DFT results

TiPS (space group Immm), (011) surface by PBE → WF 5.36 eV
ThSnI6 (space group P21/m) by r2SCAN+rVV10 → density 6.07 g cm⁻³, energy above the lowest-energy combination of other phases -5 meV atom⁻¹, E_coh 3.39 eV/atom
As7 Re3 (space group Im-3m, no. 229), (111) face by r²SCAN → E_surf 0.98 J m-2
AlAs–GaAs alloy (40% GaAs) doped with Be to 10^19.45 cm⁻³, grown at 900 °C, anion share 0.66 and a hydrogen partial pressure of 10^−1 bar, with a post-growth anneal at 450 °C by HSE (33% exact exchange) defect energies in mass action → log10 hole carrier concentration (cm-3) 19.43, supersaturation of the dopant -0.0859 eV
Cs1 Pt1 (space group P4/mmm, no. 123), no spin by PBE → E_f 0.49 eV/atom
Ca4 Cu3 Si3 (space group P21/m, no. 11), (100) face by r²SCAN → E_surf 0.48 J m-2
Ba2In2O5 (barium indate) (space group Ima2, no. 46) by r2SCANh → net magnetic moment μ 0.00 μB/atom
Br2 Te2 Zn3 (space group Cm, no. 8) by r2SCAN+rVV10 → calculated band gap Eg 1.71 eV
60 nm of Ge with 1×10²⁰ cm⁻³ As on 1×10¹⁶ cm⁻³ Ga, after 0.06 s at 800 °C by VASP (LDA) → activated dopant concentration at the surface 5.68 10¹⁹ cm⁻³
MgAl2S4 (space group I-4), gap: HSE06, wavelength: 589, thickness: 500 by r²SCAN → calculated Kane energy parameter of the lowest vertical band-to-band transition 0.00 eV
Sc1 Sn2 Sr2 (space group P4/mbm, no. 127) by r²SCAN → calculated band gap Eg 0.29 eV
CsV3SnSb4 (space group P6/mmm), (0001) surface by r2SCAN+rVV10 → E_surf 0.30 J m-2
BaHfN2 (space group P4/nmm) by r2SCAN+rVV10 → density 8.05 g cm⁻³, energy above the lowest-energy combination of other phases -111 meV atom⁻¹, E_coh 6.27 eV/atom
Be-doped BP (10^19 cm⁻³) grown at 1100 °C with an anion share of 0.35 by VASP (PBEsol with hybrid band edges) → log10 hole carrier concentration (cm-3) 18.76, log₁₀ of the solubility C_sol in cm⁻³ 19.08, supersaturation of the dopant -0.0435 eV
Cl2 Mn2 S1 (space group P-3m1, no. 164) by r2SCAN+rVV10 → layer exfoliation energy 14.3 meV/Å^2, exfoliation energy per unit area without the van der Waals term 1.9 meV/Å^2
diamond NV⁻ centre with a back-site Si impurity and ¹³C and ²⁹Si isotope fractions of 0.5% and 10% respectively by r2SCAN hyperfine tensors in a cluster-correlation expansion → spin dephasing time T2* 3.50 µs, T2 (Hahn echo) 1.92 ms
GaN: the GaN(10−10) surface with 1 O and 3 H added, structure 155bc4 by our DFT code (PBEsol) → E − E_start 0.06 eV
Sb1 Y1 Zr1 (space group I4/mmm, no. 139) by r²SCAN (remark: the magnetic order is undecided) → net magnetic moment μ 0.13 μB/atom
InF3 (indium fluoride) (space group R-3c, no. 167) by r2SCAN+rVV10 → density 5.11 g cm⁻³, energy above the lowest-energy combination of other phases 9 meV atom⁻¹, E_coh 4.16 eV/atom; vs observed: density 4.39 g/cm³ (hexagonal, 298 K), cohesive energy 4.31 eV per atom (heats of formation)
Ag1 B2 Ir2 Zn2 (space group I4/mmm, no. 139) by r²SCAN → E_f -0.25 eV/atom
vacancy on a four-coordinated site in ZrO2 for Δμ(O) = −2 eV by VASP (HSE06 single points, Freysoldt) → defect relaxation energy for the first captured electron 1.25 eV, optical detrapping energy of the first captured electron 3.23 eV, E_bind 0.000 eV
tetragonal zircon BiVO4 (space group I41/amd) by r²SCAN → separation between the self-trapped electron level and the bottom of the conduction band 1.04 eV, self-trapping energy EST for electrons 0.47 eV
iridium (111) with an overlayer of rhodium (strain −0.3%, temperature 100 °C, pressure 100 Pa) by our DFT code (PBE) → energy of the most favorable exchange with the second layer -0.02 eV, E_act for O + H 1.04 eV, barrier for the reaction of OH with atomic hydrogen 0.80 eV, log10 of the surface cleaning time in seconds 0.23
Ba1 Ge3 La1 Li2 (space group Cmcm, no. 63), (010) face by PBE → E_surf 0.71 J m-2
TaIr (space group Pmma) by r²SCAN → calculated band gap Eg 0.00 eV
Ir3 Pa1 (space group Pm-3m, no. 221), (100) face by r²SCAN → E_surf 2.73 J m-2
ZnSb2F12 (space group R-3) by r2SCAN+rVV10 → EST (hole) 1.45 eV, hole polaron level above the VBM 3.43 eV
BaPtHg (space group P4/nmm) by r²SCAN → E_f -0.64 eV/atom
Bi1 I1 O2 Sr1 (space group Cmcm, no. 63) by r²SCAN → volume per atom 23.3 Å3/atom; vs observed: volume 22.80 Å³/atom (diffraction)
Ba1 Pt2 Th1 (space group Pmmn, no. 59), (001) face by r²SCAN → WF 2.04 eV
Si: the Si(001) surface with 2 P and 2 H added, structure 70c788 by our DFT code (PBEsol) → E − E_start -2.68 eV
Na2 O3 Zn2 (space group P21/c, no. 14) by r²SCAN → volume per atom 12.7 Å3/atom; vs observed: volume 12.91 Å³/atom (diffraction)